Simulation summary

Compound  Symmetry  Case  Theory  Remark  Result  experiment
GeSi$_5$  Imm2  +3% axial strain along [001] at fixed cross-section  GFN1-xTB (tight binding)  -  elastic strain energy 7.513 meV per atom; tension-positive uniaxial stress 3.499 GPa  -
Ni$_3$HgC  Pm$\bar{3}$m  -  DFT (r2SCAN)  -  electronic density of states near the Fermi level (within about 0.2 eV) 0.753 states/eV per atom  -
InGaMgO$_4$  R3m  biaxially strained by -3% in the (0001) plane  DFT (r2SCAN)  -  calculated smallest valence-to-conduction band gap at the same k-point 2.992 eV  -
ordered Ge$_{0.6}$Si$_{0.4}$  R$\bar{3}$m  (0001)-plane biaxial strain: +2.4%, cell clamped out of plane  DFT (r2SCAN)  -  elastic strain energy 15.90 meV per atom; average of the two in-plane principal stresses (tension taken as positive) 4.645 GPa  -
K2Li2AsBr  R3m  at 1 GPa  PBE+D4  -  calculated VBM–CBM gap 0.37 eV  -
ordered TiSi$_{0.75}$Ge$_{0.25}$  P2/m  -  DFT (r2SCAN)  -  electronic density of states near the Fermi level (within about 0.2 eV) 0.493 states/eV per atom  -
GaSb  I-4m2  at 1 GPa  LAK  -  electronic density of states near the Fermi level (within about 0.2 eV) 0.340 states/eV per atom; mean magnitude of the group velocity on the Fermi surface 13.24 10⁵ m/s  -
ordered In$_{0.5}$Ga$_{0.5}$N  P3m1  biaxially strained by +3% in the (11$\bar{2}$0) plane  GFN1-xTB (tight binding)  -  cell volume per atom 15.5 Å³/atom  -
PtHf$_4$C$_4$Sn  P3m1  -  DFT (r2SCAN)  -  mass density 10.24 g/cm3; nearest-neighbor distance averaged over all atoms 2.194 Å; cell parameter a 3.610 Å; unit-cell edge length c 15.46 Å; mean radius of the first coordination shell around the hafnium site 2.252 Å  -
Sc$_3$GaH$_{12}$  R$\bar{3}$m  -  DFT (r2SCAN)  -  calculated VBM–CBM gap 1.63 eV  -
TaN  P6$_3$mc  using the WN cell parameters  DFT (PBEsol)  -  single-crystal elastic constant C11 527.5 GPa; single-crystal elastic constant C12 214.5 GPa; single-crystal elastic constant C13 257.0 GPa; single-crystal elastic constant C33 792.3 GPa; single-crystal elastic constant C44 -5.41 GPa  -
WC-type MoP  -  +0.8% strain applied along the [0001] axis  PET-OMAD-S (machine-learned potential)  -  cell volume per atom 14.1 Å³/atom  unstrained MoP (P-6m2): volume 14.35 Å³/atom (diffraction)
KHSO$_4$  P2$_1$/c  -  DFT (PBEsol)  -  average of the 12 shortest interatomic distances from the K site 3.086 Å  -
hexagonal FeSe  P63/mmc  -  DFT (PBEsol)  -  lowest q = 0 optical phonon frequency ν$_{opt}$ (minus sign if imaginary) 120.5 cm-1  -
rodolicoite (FePO$_4$)  -  (11$\bar{2}$0)-plane biaxial strain: -1.5%, cell clamped out of plane  DFT (PBEsol)  not the ground state  largest on-site spin moment 3.960 Bohr magnetons; elastic strain energy 1.723 meV per atom; average of the two in-plane principal stresses (tension taken as positive) -0.874 GPa  FePO4 (Pnma): ordered moment 4.15 μB (for Fe, at 2 K, by neutron diffraction, on a powder)
BiF$_3$  Pnma  biaxially strained by -1.5% in the (001) plane  DFT (PBE)  -  distance from fluorine to the furthest atom in its first coordination sphere 3.040 Å; strain along the (001) plane normal 2.487 %  -
ordered Sn$_{0.75}$Ge$_{0.25}$  C2/m  +1.5% axial strain along [100] at fixed cross-section  DFT (PBEsol)  -  nearest-neighbor distance averaged over all atoms 2.827 Å; shortest Sn–neighbor distance in the first coordination shell 2.846 Å; distance from tin to the furthest atom in its first coordination sphere 3.141 Å  -
ordered Cs$_{0.5}$K$_{0.5}$Br  P$\bar{3}$m1  biaxially strained by +0.75% in the (0001) plane  DFT (r2SCAN)  -  elastic strain energy 0.236 meV per atom; average of the two in-plane principal stresses (tension taken as positive) 0.160 GPa  -
Sb$_3$B$_5$N$_8$  Pmm2  -  DFT (LDA)  doubtful: it includes the strain energy of another functional's geometry  ΔE$_f$ -0.10 eV/atom  -
ordered In$_{0.75}$Ga$_{0.25}$P  I$\bar{4}$3m  -  DFT (LDA)  doubtful: it includes the strain energy of another functional's geometry  ΔE$_f$ 0.14 eV/atom  -
PdAuAg2  Pmm2  -  PET-MAD-S 1.6 (machine-learned potential)  -  bulk modulus 116 GPa  -
NbP  I4$_1$md  -  r2SCAN0  -  calculated VBM–CBM gap 0.00 eV  band gap 0 eV (a metal, no gap)
La$_2$AgZnSb$_4$  P$\bar{4}$m2  -  DFT (PBE)  -  ΔE$_f$ -0.73 eV/atom  -
Fe$_9$PtPd$_2$  Cmmm  +5.4% [100]/[010] shear strain  EAM (force field)  -  elastic strain energy 1.980 meV per atom; σ$_{shear}$ 0.906 GPa  -
Cu2NBr  P-4m2  -  DFT (PBE)  -  ΔE$_f$ 0.44 eV/atom  -
ordered Hf$_{0.25}$Zr$_{0.5}$Ti$_{0.25}$O$_2$  P$\bar{4}$2m  external pressure of 10 GPa  r2SCAN0  -  calculated VBM–CBM gap 6.25 eV  -
NaSbF$_4$  R$\bar{3}$m  -  DFT (r2SCAN)  doubtful  hole eff. mass (directional harmonic avg.) 2.851 m_e  -
monoclinic Ag$_2$CO$_3$  -  biaxially strained by +4.5% in the (100) plane  PET-OMAD-S+D3(BJ) (machine-learned potential)  without LO-TO splitting  highest optical phonon frequency at Γ 1470 cm-1  -
alpha-Hg$_2$MoO$_4$  -  +2.4% axial strain along [001] at fixed cross-section  HSE06@PBE  doubtful: the k-points may have missed a band edge, or a crossing of bands  calculated VBM–CBM gap 2.61 eV  -
Hf$_4$WC$_5$  R$\bar{3}$m  -  MACE-MPA-0 (machine-learned potential)  -  lowest q = 0 optical phonon frequency ν$_{opt}$ (minus sign if imaginary) 73.10 cm-1  -
Na3As-type Na$_3$P  -  -  DFT (PBE)  -  bulk modulus 25 GPa  bulk modulus 26.5 GPa (hexagonal Na3As-type, powder, 300 K, XRD pressure-volume data)
EuPdAgAs$_2$  P4/nmm  -  DFT (PBE)  doubtful  electronic density of states near the Fermi level (within about 0.2 eV) 0.766 states/eV per atom; spin polarisation of the electronic states near the Fermi level 54.99 %  -